Task: estimate the TPSS result for a nanosheet of Hf3Se5S.
Answer: ionization energy 5.8 eV

Q: What does HSE06 hybrid DFT give for monoclinic AgGaSSe (space group C2, monoclinic) (chemically ordered, C2) (remark: doubtful: it includes the strain energy of another functional's geometry)?
A: The energy relative to the I212121 order is 2.428 meV/atom.

Task: estimate the DFT (PBEsol) result for rhombohedral Ru6GeAs (space group R-3m, rhombohedral).
Answer: volume 14 Å³/atom

Task: estimate the PW91 result for tetragonal Sr2HfRuO6 (space group I4/m, tetragonal) (+2% biaxial strain parallel to (100)).
Answer: calculated band gap 0.0 eV

Task: estimate the MACE-MPA-0 (machine-learned potential) result for rhombohedral MgTl2N2 (space group R-3m, rhombohedral).
Answer: shear modulus (Hill average) 31.64 GPa, Young's modulus (Hill average) 84.24 GPa, elastic constant C11 134.7 GPa, elastic constant C12 64.03 GPa, elastic constant C13 39.68 GPa and elastic constant C33 196.3 GPa

Task: estimate the DFT (PBEsol) result for rhombohedral Sc2AlGaO6 (space group R3, rhombohedral) (remark: doubtful).
Answer: hole mass (harmonic mean over directions) 1.249 m_e

Q: What does r2SCAN meta-GGA give for ilmenite-type LiNbO3 (space group R-3) (at 4 GPa)?
A: The calculated band gap is 4.4 eV.
Measurements on LiNbO3 (trigonal, R3c) at ambient pressure find a band gap of 4.2 eV (single crystal).

Q: What does revTPSS give for CaCu5-type YCu5 (space group P6/mmm) (-1.5% biaxial strain in the (0001) plane, other dimensions held) (remark: doubtful: the average over energy may be far from the value at the Fermi level itself, and can even change the other way)?
A: The density of states within about 0.2 eV of the Fermi level is 0.546 states/eV per atom.

Task: estimate the r2SCAN+rVV10 result for orthorhombic CuGaAl (space group Fmmm, orthorhombic) (remark: doubtful: it includes the strain energy of another functional's geometry).
Answer: energy of formation -0.1 eV/atom

Task: estimate the GW (G0W0 from LDA) result for trigonal InAl2Sb3 (space group P3m1, trigonal) (at 1.5 GPa).
Answer: calculated band gap 1.1 eV

Task: estimate the MACE-MPA-0 (machine-learned potential) result for tetragonal KCoF3 (space group P4/mmm, tetragonal) ([110] axis strained uniaxially by +1.6%).
Answer: volume 14 Å³/atom
When unstrained KCoF3 (Pm-3m) is measured, the volume is 13.49 Å³/atom (diffraction).

Task: estimate the DFT (PBEsol) result for tetragonal ZrH2 (at 4 GPa).
Answer: volume 9 Å³/atom
Measurements on ZrH2 (I4/mmm) at ambient pressure find a volume of 9.25 Å³/atom (diffraction).

Q: What does HSE06@PBE give for tetragonal Ba2PbHfO6 (space group P4/mmm, tetragonal)?
A: The calculated band gap is 1.6 eV.

Q: What does DFT (PBEsol) give for ZrWN2 (space group P-6) (-3% biaxial strain in the (0001) plane, other dimensions held)?
A: The density of states within about 0.4 eV of the Fermi level is 0.145 states/eV per atom, the energy relative to the unstrained cell is 49.20 meV/atom and the mean in-plane stress, positive in tension is -24.27 GPa.

Task: estimate the LDA (VWN) result for h-BN (space group P63/mmc) (+2.4% biaxial strain in the (0001) plane, other dimensions held).
Answer: calculated smallest direct gap 3.195 eV
In the lab, BN (hexagonal (h-BN), P63/mmc) shows a smallest direct gap of 6.4 eV (film, 300 K, photocurrent spectroscopy).

Task: estimate the EDIP (force field) result for 3C-SiC (space group F-43m, cubic) (+1.5% biaxial strain parallel to (111)).
Answer: volume 11 Å³/atom
When unstrained SiC (F-43m) is measured, the volume is 10.35 Å³/atom (diffraction).

Task: estimate the revTPSS result for tetragonal SrPd2As2 (space group I4/mmm, tetragonal).
Answer: volume 20 Å³/atom

Task: estimate the DFT-LDA result for hexagonal Au2In (space group P63/mmc, hexagonal).
Answer: density of states within about 0.2 eV of the Fermi level 0.272 states/eV per atom

Q: What does DFT (PBEsol) give for monoclinic Pb3C2Ge (space group Pm, monoclinic)?
A: The density of states within about 0.4 eV of the Fermi level is 0.215 states/eV per atom.

Q: What does DFT (PBE) give for orthorhombic K2Ag2GeSe4 (space group Fddd, orthorhombic) (remark: doubtful)?
A: The mean electronic relative permittivity is 6.240 and the long-wavelength refractive index (mean over directions) is 2.498.

Task: estimate the r2SCAN meta-GGA result for Zr4HfO10 (space group Immm).
Answer: lattice constant a 3.594 Å, lattice constant b 5.083 Å, lattice constant c 17.97 Å, density 7.114 g/cm³ and mean distance to the nearest neighbour 2.197 Å

Q: What does DFT-LDA give for NbCo (space group P-6m2)?
A: The density of states within about 0.2 eV of the Fermi level is 1.436 states/eV per atom, the mean Fermi velocity is 3.127 10⁵ m/s, the spin polarisation near the Fermi level is -2.26 % and the largest spin moment on one atom is 0.389 μB.

Q: What does DFT-LDA give for orthorhombic Ga3AlN2As2 (space group Cmm2, orthorhombic)?
A: The density of states within about 0.2 eV of the Fermi level is 0.133 states/eV per atom.

Task: estimate the HSE06@PBE result for MgCd2Zn3O6 (space group C222) (-1% biaxial strain in the (010) plane).
Answer: calculated smallest direct gap 2.012 eV

Q: What does r2SCAN meta-GGA give for monoclinic Mn5B3O9F (space group Cm, monoclinic)?
A: The net moment is 0.3 μB/atom.

Q: What does HSE06 hybrid DFT give for defect chalcopyrite CdAl2Te4 (-1.5% biaxial strain parallel to (001))?
A: The calculated smallest direct gap is 2.776 eV.

Q: What does DFT-LDA give for hexagonal NbW2CN2 (space group P-6m2, hexagonal)?
A: The lattice constant a is 2.888 Å, the lattice constant c is 8.471 Å, the density is 13.59 g/cm³, the mean distance to the nearest neighbour is 2.176 Å, the shortest distance from Nb to its first shell of neighbours is 2.212 Å and the longest distance from Nb to its first shell of neighbours is 2.212 Å.

Q: What does WC give for hexagonal SnTe (space group P63/mmc, hexagonal)?
A: The calculated smallest direct gap is 0.427 eV.
When SnTe (NaCl type, Fm-3m) is measured, the band gap is 0.3 eV.

Q: What does PBE+D3(BJ) give for Hf2ZrS6 (space group P-3m1)?
A: The lattice constant a is 3.615 Å, the lattice constant c is 17.22 Å, the density is 5.457 g/cm³, the mean distance to the nearest neighbour is 2.546 Å, the shortest distance from S to its first shell of neighbours is 2.544 Å and the longest distance from S to its first shell of neighbours is 2.551 Å.

Task: estimate the DFT (PBE) result for monoclinic Ga3Al3N5As (space group Cm, monoclinic) (+1% biaxial strain parallel to (010)).
Answer: volume 13 Å³/atom

Q: What does PBE+U give for orthorhombic MgCdV2O7 (space group Ima2, orthorhombic)?
A: The net moment is 0.0 μB/atom.

Q: What does DFT (PBE) give for Fe7NiB4 (space group Amm2) (at 10 GPa)?
A: The net moment is 1.0 μB/atom.